Calculated properties

| compound | symmetry | case | method | remark | result | measured |
|---|---|---|---|---|---|---|
| LiRhIn2 | Fm-3m | - | DFT (LDA) | doubtful: it includes the strain energy of another functional's geometry | energy of formation -0.47 eV per atom | - |
| CdZnO2 | Pmc21 | +3% uniaxial strain along [001] | DFT-PBE | - | longest distance from O to its first shell of neighbours 2.247 Å; mean transverse strain -1.033 % | - |
| La2PbZrO6 | R-3 | - | SevenNet-0 (machine-learned potential) | - | volume 16.8 Å³ per atom | - |
| iron platinum | Pm-3m | - | DFT-r2SCAN | not the ground state | density of states within about 0.2 eV of the Fermi level 1.078 states/eV per atom; spin polarisation near the Fermi level -73.65 %; largest spin moment on one atom 3.308 μB | FePt (P4/mmm): ordered moment = 2.8 μB (for Fe, by neutron diffraction, on a bulk sample) |